Within LDA, GeIn₂MgO₆ [P6̄m2, hexagonal] is found to have a mass density of 6.095 g/cc, a mean nearest-neighbour distance of 1.941 Å, a lattice constant a of 3.405 Å, a lattice constant c of 11.47 Å and a mean distance d_avg of the 5 nearest atoms from the Mg site of 1.994 Å. Ti2N2O [Cmc21] (+1% uniaxial strain along [100]) was studied in LDA+U (remark: doubtful: the k-points may have missed a band edge, or a crossing of bands), where its average electron effective mass equals 0.93 mₑ. Nb2Mo2S5Se3 [P3m1] (+1.6% biaxial strain in the (0001) plane) was studied in PBE+D3(BJ), where its cell volume per atom equals 19 Å3/atom. PbCdF4 [P4/mmm] was studied in SevenNet-l3i5 (machine-learned potential) (remark: without LO-TO splitting), where its ω_max(Γ) equals 343 cm⁻¹. When unstrained HNa (Fm-3m) is measured, the highest zone-centre phonon is 500.3 cm⁻¹ (powder, zone-centre TO phonon). Within PBEsol, rock-salt HNa (-0.5% biaxial strain in the (001) plane) (remark: without LO-TO splitting) is found to have an ω_max(Γ) of 537 cm⁻¹. Within PBE, CCd₂Co₆N [P4/mmm, tetragonal] is found to have a magnetic moment of 0.6 Bohr magnetons per atom. Within PBE, ordered HfSn₀.₂₅Ge₀.₂₅Si₀.₅O₄ [P4̄m2, tetragonal] (remark: doubtful) is found to have a hole effective mass m_h* harmonically averaged over directions of 2.977 mₑ. BaO₂RuS [P4/mmm, tetragonal] was studied in PBE, where its formation energy from the elements equals -1.2 eV/atom. P₂ScTa [P6̄m2, hexagonal] (P-6m2 order with 5% unlike pairs) was studied in PBEsol, where its cell volume per atom equals 17 Å3/atom. Within r²SCAN+rVV10, CdPbTi₂ [Pmmm, orthorhombic] is found to have a cell volume per atom of 19 Å3/atom. BN₂Sc [Cm, monoclinic] (+1% biaxial strain in the (001) plane) was studied in PBE, where its calculated energy gap equals 1.1 eV. Experiment gives LaS3Y (P21/m) a band gap of 2.0 eV (at an unstated temperature). LaS₃Y [P3m1, trigonal] was studied in HSE06@PBE, where its calculated E_g (direct) equals 3.151 eV.